Crystal  Space group  System  Theory  Remark  Result  lab value
SiC  P21  -  GW (G0W0@r2SCAN)  -  calculated bandgap 3.62 eV  SiC (6H, P63mc): band gap = 3.0 eV (UV-Vis-NIR transmission)
ScNiAs  No. 62  -  r2SCANh  -  cell volume per atom 15.1 A^3/atom  -
ThCr2Si2-type SrCo2Si2  -  (103) surface, no spin  PBEsol  -  surface energy per unit area 1.43 J/m2  -
CaNiAl2  No. 63  -  r2SCAN  -  D_calc 3.40 g/cm3; decomposition energy (negative if stable) -18 meV/atom; atomization energy per atom 3.98 eV per atom; density of states at the Fermi energy 0.45 per eV per atom  -
Cs4Li4Cu2Ga2Se5S3  No. 1  -  r2SCAN  -  cell volume per atom 25.0 A^3/atom  -
Ni4RuBe4Te  P4/nmm  -  r2SCAN  -  enthalpy of formation -0.33 eV per atom  -
CuMg3AlTe5  No. 1  -  r2SCAN+rVV10  -  D_calc 4.33 g/cm3; decomposition energy (negative if stable) 25 meV/atom; atomization energy per atom 3.34 eV per atom  -
Cd4ZnO5  No. 87  -  r2SCAN+rVV10  -  magnetic moment per atom 0.00 Bohr magnetons per atom  -
NaY2CuO4  No. 164  -  HSE06  -  calculated bandgap 4.17 eV  -
Bi3Ta4SbO16  P2/c  -  HSE06  -  calculated bandgap 3.98 eV  -
Ac4GaN5  No. 36  (100) surface, against: water  band alignment (HSE06, as a correction to r2SCAN+rVV10)  about 0.8 eV less on a face of like energy  HER driving force of conduction-band electrons at pH 7 from HSE06 2.89 eV  -
tetragonal GeS2  No. 122  -  vdW-DF-cx  -  D_calc 3.28 g/cm3; decomposition energy (negative if stable) -80 meV/atom  GeS2 (phase not stated): density = 2.94 g/cm³ (287 K)